Simulation summary

crystal  space group  experimental value  method  atomic volume [Å³/atom]
BP (boron phosphide)  P63/mmc  BP (F-43m): volume 11.77 Å³/atom (diffraction)  GFN1-xTB (tight binding)  15.7